DFT results

- kesterite-type CZTS, +3% uniaxial strain along [001], other dimensions held: r²SCAN+SOC energy relative to the unstrained cell 5.613 meV/atom, uniaxial stress, positive in tension 2.981 GPa
- orthorhombic FrRb3Br4 (Cmmm): PBEsol formation energy -1.84 eV/atom
- tetragonal hafnium oxide (P4_2/nmc), +4.5% uniaxial strain along [001]: r2SCAN calculated band gap 5.36 eV; vs experimental value: HfO2 (phase not stated): band gap = 6.0 eV (gate oxide)
- monoclinic SrZnWO5 (C2/c): HSE06 (remark: without LO-TO splitting) highest zone-center phonon frequency 942 cm-1
- D019 La3Al: HSE06 volume 31.3 Å³/atom
- Ni6SiAs (P4/mmm): TM (remark: doubtful: the average over energy may be far from the value at the Fermi level itself, and can even change the other way) density of states within about 0.2 eV of the Fermi level 0.597 states/eV per atom
- tetragonal BeTlAlSe4 (I-4): HSE06 calculated band gap 1.64 eV
- V3Nb5 (P4/mmm): HSE06 (remark: without LO-TO splitting) highest zone-center phonon frequency 235 cm-1
- trigonal WSn2S2Se4 (P3m1): rev-vdW-DF2 calculated band gap 0.00 eV
- rhombohedral manganese metasilicate (R-3): HSE06 volume 9.5 Å³/atom; vs experimental value: MnSiO3 (P-1): volume = 11.60 Å³/atom (diffraction)
- hexagonal LaPtCu4 (P-6m2): TM formation energy -0.30 eV/atom
- tetragonal NbPt (P4/mmm): LDA elastic constant C13 200.4 GPa, elastic constant C33 450.6 GPa, elastic constant C44 172.5 GPa, Poisson's ratio (Hill average) 0.292, longitudinal speed of sound in a polycrystal 5.418 km/s, transverse speed of sound in a polycrystal 2.934 km/s